Simulation summary

Experiment gives SiO2 (P42/mnm) an optical gap of 8.75 eV (single crystal, 290 K, optical absorption threshold). When α-quartz SiO$_2$ (space group #154) is calculated with HSE06 hybrid DFT, the calculated E$_g$ (direct) is 8.08 eV.
We ran HSE06 hybrid DFT on CdZnMn2Te4 (space group I-42m) and found that its calculated E$_g$ (direct) is 2.54 eV and its calculated band gap with SOC is 2.36 eV.